DFT results

With PBE, we obtain for ZnTe in F-43m a calculated band gap of 1.07 eV. In the lab, ZnTe (F-43m) shows a band gap of 2.26 eV (298 K).
With r²SCANh, we obtain for Sr4Se3S in Pm-3m a calculated band gap of 3.19 eV.
Calculations on InAlN2 in P3m1 with PBEsol yield a calculated band gap of 0.95 eV. When Al0.5In0.5N (alloy, wurtzite, P63mc) is measured, the optical gap is 2.56 eV (film, sputtered on sapphire, degenerate n-type 10^20-10^21 cm-3, Burstein-Moss shifted).
Calculations on B1 RbF with HSE06@PBE yield a calculated band gap of 7.80 eV. In experiments on RbF (Fm-3m), the optical gap is 9.5 eV (lowest absorption peak).
Calculations on zinc-blende AlP in F-43m (+2% uniaxial strain along [111], other dimensions held) with HSE06@PBE yield a calculated band gap of 2.28 eV. In experiments on unstrained AlP (F-43m), the band gap is 2.5 eV.
Calculations on BN in F-43m with HSE06@PBE yield a calculated band gap of 5.86 eV. When it is measured, the band gap is 6.0 eV (cubic, uncertainty 0.5 eV, X-ray emission spectra).
Calculations on fcc Ir in Fm-3m (at 5 GPa) with optB88-vdW yield a calculated band gap of 0.00 eV. In experiments on Ir (fcc, Fm-3m) at ambient pressure, the band gap is 0 eV (a metal, no gap).
Calculations on SiC in P-6m2 with HSE06@PBE yield a calculated band gap of 1.51 eV. In the lab, SiC (4H, P63mc) shows a band gap of 3.26 eV (below 5 K).
Calculations on NaLiS in Imm2 with HSE06@PBE yield a calculated band gap of 4.16 eV.
Calculations on cubic K2SiF6 (at 9 GPa) with HSE06@PBE yield a calculated band gap of 11.10 eV. Experimentally, K2SiF6 (Fm-3m) at ambient pressure has an optical gap of 9.6 eV (powder, 7.3 K, exciton peak in synchrotron VUV luminescence excitation spectrum).
Calculations on half-Heusler TiNiGe in F-43m (at 3 GPa) with PBE0 yield a calculated band gap of 1.57 eV.
With PBEsol, we obtain for CoAgAl3 in P3m1 (on the lattice of CoCuAl3) a calculated band gap of 0.00 eV.
Calculations on Au2S in Pn-3m (at 4 GPa) with HSE06+D3(BJ) yield a calculated band gap of 2.70 eV.
Calculations on T2-MgAl2C2 (+1% uniaxial strain along [11-20]) with mBJ yield a calculated band gap of 2.39 eV.
With GW (G₀W₀@PBEsol), we obtain for Al2SbP in P-4m2 a calculated band gap of 1.09 eV.
Calculations on Mg2Si in Fm-3m (-0.8% biaxial strain in the (001) plane) with GW (G₀W₀@PBE) yield a calculated band gap of 0.50 eV. Experimentally, unstrained Mg2Si (Fm-3m) has a band gap of 0.8 eV (approximate value).